First-principles data

Formula, Symmetry, Case, Method, Remark, Result
rhombohedral CeN2Sm, R-3m, -, r²SCAN, 4f levels left out, computed bandgap 0.00 eV
triclinic Ga2Ge2MoTi, P1, -, r²SCAN, -, total magnetic moment per atom 0.00 μB/atom
(21-30) hexagonal Al3Lu2Ru surface, P6_3/mmc, -, r²SCAN, -, work function φ 3.70 eV
monoclinic Cl6In8S5Se, Cm, -, r2SCAN+rVV10, -, total magnetic moment per atom 0.00 μB/atom
monoclinic Nb4O10Rb, C2/m, -, r²SCAN, the magnetic order is undecided, total magnetic moment per atom 0.06 μB/atom
orthorhombic FeIr5Mn2, Amm2, -, r²SCAN, -, total magnetic moment per atom 0.00 μB/atom
orthorhombic Cu6Ga6Ta, Immm, -, GGA-PBEsol, -, K0 142 GPa
monoclinic Hf26N35, C2/m, -, r²SCAN, -, K0 188 GPa
orthorhombic AlBMgO4, Pnma, -, "a hybrid's calculation of manganese's light (HSE06 ΔSCF on r2SCAN+U's structure, scaled to measurement)", -, Mn²⁺ photoluminescence (PL) energy 1.84 eV
hexagonal C3SnTi4, P6_3/mmc, -, r²SCAN, -, mass per unit volume 5.76 g/cm³; formation energy with respect to competing phases 1 meV/atom; E_coh 6.52 eV/atom; Fermi-level density of states 0.33 per eV per atom
rhombohedral C2N6Si3, R-3c, -, r²SCAN, -, average electron effective mass 1.64 m_0
orthorhombic AuGe6Pt5Ti5Y, Pmm2, -, GGA-PBEsol, -, mass per unit volume 9.88 g/cm³; formation energy with respect to competing phases 60 meV/atom
ScNb2N3, C2/m, -, r²SCAN, -, total magnetic moment per atom 0.00 μB/atom
orthorhombic CsCuHfTe3, Cmcm, -, r²SCAN, -, total magnetic moment per atom 0.00 μB/atom
tetragonal Cd13Li2PbSe16, I-42m, -, r2SCAN+rVV10, -, shear modulus G 13 GPa; elastic modulus 36 GPa
rhombohedral B8Hg4Sc2Zr3, R-3m, -, r²SCAN, -, mass per unit volume 8.89 g/cm³; E_coh 5.26 eV/atom; Fermi-level density of states 0.208 per eV per atom
orthorhombic F3O3TcZn, Pmn2_1, -, HSE, -, computed min. direct gap 4.05 eV; bandgap calculated with spin–orbit coupling (SOC) 3.91 eV
orthorhombic Al4Cd2S7, Cmm2, -, r2SCAN+rVV10, -, total magnetic moment per atom 0.00 μB/atom
Ho5Os4Ge10, P4/mbm, -, r²SCAN, -, cell volume per atom 19.0 Å3/atom
(211) cubic Hf2IrRe surface, Fm-3m, -, r²SCAN, -, work function φ 3.73 eV
(110) cubic Ga12Mg17 surface, I-43m, -, r²SCAN, -, work function φ 3.74 eV
AlAsO4, P21/c, (011) surface, "HSE06, with the vacuum from r2SCAN+rVV10", -, HSE06 depth of the valence band maximum below the vacuum level 9.11 eV; hybrid-functional (HSE06) electron affinity at the most stable facet 5.15 eV
triclinic ordered NaMg0.75Zn0.25H3, P-1, -, HSE, -, computed bandgap 3.14 eV
(100) tetragonal AlKSe2 surface, I4/mcm, -, r²SCAN, -, surface energy γ 0.25 J m-2